Compound & Symmetry & experimental value & Theory & Volume [Å³/atom] \\
\hline
Co2PdNi3 & C2/m, #12 & - & DFT (PBEsol) & 11.2 \\
TaNb2Mo3Co15Pt3 & P1, #1 & - & PET-OMat-S (machine-learned potential) & 12.5 \\
Pt2NiCu5 & R3m, #160 & - & PET-OMat-S (machine-learned potential) & 12.9 \\
LiCr2IO6 & R3, #146 & - & MACE-MPA-0 (machine-learned potential) & 11.4 \\
NaNbO3 & Pm-3m, #221 & volume 12.24 Å³/atom (diffraction) & SevenNet-l3i5+D3(BJ) (machine-learned potential) & 12.7 \\
Tl2TiO3 & Pnma, #62 & - & r2SCAN meta-GGA & 20.1 \\
Ba4Sr2Ca3 & C2/m, #12 & - & PET-OMat-S (machine-learned potential) & 54.3 \\
Ca2Ge3O8 & C2/m, #12 & - & r²SCAN+D3(BJ)-ATM & 11.6 \\
Ca2Ni2Ga3 & C2/m, #12 & - & r2SCAN meta-GGA & 18.2 \\
ZnSbI & P2_1/m, #11 & - & DFT-LDA & 31.6 \\
Li3PSe4 & Pmn21 & - & SOGGA & 22.4 \\
BaPdGe & P2_13, #198 & - & r²SCAN+SOC & 26.3 \\
RhAg8 & I4/mmm, #139 & - & DFT (PBEsol) & 16.3 \\
Pb3GeO8 & P2, #3 & - & TM & 12.7 \\
Ni3Fe & P6_3/mmc, #194 & Ni3Fe (Pm-3m): volume 11.14 Å³/atom (diffraction) & SevenNet-0 (machine-learned potential) & 11.0 \\
BaHfAs2 & P6_3/mmc, #194 & - & DFT (PBEsol) & 25.3 \\
Sr3As2 & Immm & - & r²SCAN+rVV10 & 39.8 \\
Nb2CrB2 & P4/mbm, #127 & - & r2SCAN meta-GGA & 11.4 \\
Zr6Al2P & P-62m, #189 & - & DFT (PBEsol) & 19.9 \\
Zn2Si2As3P & C2, #5 & - & mBEEF & 20.9 \\
SrMgAu2Zn2 & P-3m1, #164 & - & r2SCAN meta-GGA & 21.1 \\
Ti2MoCo2IrSi3 & Pm, #6 & - & r2SCAN meta-GGA & 13.2 \\
K2Rh2SeS3 & Cm & - & PET-OMat-S (machine-learned potential) & 21.4 \\
SrO & P6_3/mmc, #194 & SrO (Fm-3m): volume 17.01 Å³/atom (diffraction) & DFT (PBEsol) & 19.8 \\